Cu3Ga2Pt2 (space group R3m, rhombohedral); DFT-r2SCAN; a 2.785 Å; unit-cell edge length c 43.29 Å; D_calc 12.34 g cm⁻³; avg. NN distance r_NN 2.594 Å; shortest Ga–neighbor distance in the first coordination shell 2.559 Å; longest Ga–neighbour distance in the first coordination sphere 2.785 Å
CSe2 (space group P42/mnm); r²SCAN+D3(BJ) (remark: doubtful); average electron effective mass 1.13 mₑ
ZrTaS2Te2 (space group P3m1); HSE06+D3(BJ); density of states N(E) averaged over approximately E_F ± 0.2 eV 0.406 states/eV per atom
Sc2TaMn2 (space group Cmmm); DFT-r2SCAN; V/N 19 Å³ per atom
ordered Cd0.5Zn0.5CuO2 (space group Pmmm, orthorhombic); rev-vdW-DF2; calculated band gap 0.0 eV
F2TeZr (space group Pmmn, orthorhombic); SevenNet-0 (machine-learned potential); ΔE_f -2.3 eV atom⁻¹
Ba6HfTi3O14 (space group Amm2), on the lattice of Ba6HfZr3O14; DFT-PBEsol; average electron effective mass 0.72 mₑ
Ca2ScAsO6 (space group Fm-3m); SevenNet-0 (machine-learned potential); softest optical mode frequency at q = 0 (negative if unstable) -188.0 1/cm
ordered Sc0.375Ga0.125Al0.5N (space group Cm, monoclinic), +1% biaxial strain in the (010) plane; DFT-PBEsol; V/N 12 Å³ per atom
Hg2S6SnZn3 (space group P1, triclinic), -1.2% uniaxial strain along [100]; DFT-r2SCAN; calculated E_g^dir 1.425 eV
Cu9NiPt2 (space group Cmmm, orthorhombic), +4.5% biaxial strain in the (001) plane, other dimensions held; EAM (force field); total energy per atom referenced to zero strain 35.90 meV atom⁻¹; average in-plane stress (σ_xx + σ_yy)/2 (tensile > 0) 8.953 GPa
FeIn4 (space group Im-3m, cubic); DFT-r2SCAN; ΔE_f 0.0 eV atom⁻¹
ordered LuTa0.5Nb0.5O4 (space group P2, monoclinic), on the lattice of Gd2TaNbO8; DFT-PBEsol; strong-absorption edge at α = 10 × 10⁴ cm⁻¹ 4.137 eV; 589 nm reflectivity 17.00 %; refractive index at 589 nm 2.403; absorption index k at 589 nm 0.000; refractive index at 193 nm 2.386; absorption index k at 193 nm 0.957
Al5ScTi4 (space group P4/mmm, tetragonal); DFT-r2SCAN; magnetic moment 0.0 μB/atom
BaTiS3 (space group Pm-3m); HISS (remark: doubtful); calculated band gap 0.6 eV; vs experimental value: BaTiS3 (quasi-1D hexagonal, P63cm): band gap = 0.35 eV (polarised infrared transmission)
C4H8N2O3 (space group P2_1, monoclinic), at 2 GPa; HSE06+D3; calculated E_g^dir 6.174 eV; harmonic mean of the directional hole effective masses 1.967 mₑ